Computed values

TASK run on Mg1 N2 Si1 (P3m1, trigonal) finished: calculated bandgap energy = 3.06 eV [experimental value: Mg1 N2 Si1 (wurtzite-type superstructure, orthorhombic, Pna21): band gap = 5.6 eV (powder, X-ray absorption and emission spectroscopy)]
HSE06 run on LiKHgTe (F-43m) finished: calculated E_g^dir = 1.700 eV